Computed values

With r²SCAN+rVV10 with independent particles and HSE06's gap, we obtain for chalcostibite copper antimony disulfide (based on the r²SCAN-rVV10 crystal structure) (remark: at long wavelengths) a refractive index (RI) of 3.35 and a Δn of 0.137.

With PBEsol, we obtain for Cs2W3O9(TeO3) (P63) (remark: of the electrons alone, at long wavelengths) a refractive index (RI) of 2.14 and a Δn of 0.164.

Calculations on 3C-silicon carbide (single point on the r2SCAN geometry) with r²SCAN with independent particles and r²SCAN's gap, at 589 nm yield a refractive index (RI) of 2.64 and a Δn of 0.000. Measurements on it find a refractive index of 2.7 (3C, at 500 nm). Measurements on SiC (hexagonal (synthetic moissanite), P63mc) find a size of the birefringence of 0.043 (single crystal, at 589 nm).

With PBE+D3, we obtain for rock salt lead selenide (remark: of the electrons alone, at long wavelengths) a refractive index (RI) of 4.68 and a Δn of 0.000. Measurements on it find a refractive index of 4.54 (NaCl-type, at 6000 nm).

With LDA, we obtain for cubic strontium chloride (remark: of the electrons alone, at long wavelengths) a refractive index (RI) of 1.77 and a Δn of 0.000. Experiment gives it a refractive index of 1.65 (at 589 nm).

Calculations on tetragonal silver thiogallate with PBE (remark: of the electrons alone, at long wavelengths) yield a refractive index (RI) of 2.70 and a Δn of 0.0354. As measured, it has a refractive index of 2.32 (chalcopyrite) and a size of the birefringence of 0.054 (ne < no).

With PBEsol, we obtain for cubic spinel cadmium chromite (remark: of the electrons alone, at long wavelengths) a refractive index (RI) of 2.54 and a Δn of 0.000.

Calculations on alpha-germanium monosulfide with BLYP (remark: it relaxed far from the starting structure; of the electrons alone, at long wavelengths) yield a refractive index (RI) of 1.89 and a Δn of 0.830. Experiment gives it a refractive index of 3.5 (single crystal, 298 K, zero-frequency limit, electronic part only).

Calculations on gadolinium orthoferrite (GdFeO3) with revPBE (remark: of the electrons alone, at long wavelengths) yield a refractive index (RI) of 3.21 and a Δn of 0.137.

Calculations on B1 strontium oxide with LDA (remark: of the electrons alone, at long wavelengths) yield a refractive index (RI) of 1.97 and a Δn of 0.000. In the lab, it shows a refractive index of 1.87 (rock-salt, at 589 nm).

Calculations on monazite neodymium phosphate (based on the r²SCAN-rVV10 crystal structure) with r²SCAN (remark: of the electrons alone, at long wavelengths) yield a refractive index (RI) of 1.82 and a Δn of 0.0678. Experiment gives NdPO4 (P21/c) a refractive index of 1.86 (monazite, at 589 nm, greatest principal value, natural mineral).

Calculations on orthorhombic terbium manganite with BLYP (remark: of the electrons alone, at long wavelengths) yield a refractive index (RI) of 2.70 and a Δn of 0.185.

Calculations on BaSm2ZnO5 (Pnma) with revPBE+D3 (remark: of the electrons alone, at long wavelengths) yield a refractive index (RI) of 2.15 and a Δn of 0.0346.

Calculations on spinel cadmium indium sulfide with PBE0 (remark: of the electrons alone, at long wavelengths) yield a refractive index (RI) of 2.46 and a Δn of 0.000. In the lab, it shows a refractive index of 2.55.

With r²SCAN0, we obtain for tetragonal scheelite BVO (I41/a) (remark: of the electrons alone, at long wavelengths) a refractive index (RI) of 2.37 and a Δn of 0.161. When BiVO4 (phase not stated) is measured, the refractive index is 2.45 (at 670 nm, mean index).

Calculations on cubic zinc sulphide (single point on the r2SCAN geometry) with HSE06 (remark: on the structure from r²SCAN, of the electrons alone, at long wavelengths) yield a refractive index (RI) of 2.27 and a Δn of 0.000. Measurements on it find a refractive index of 2.4 (zincblende, 300 K). Measurements on ZnS (wurtzite, P63mc) find a size of the birefringence of 0.004 (single crystal, at 1400 nm).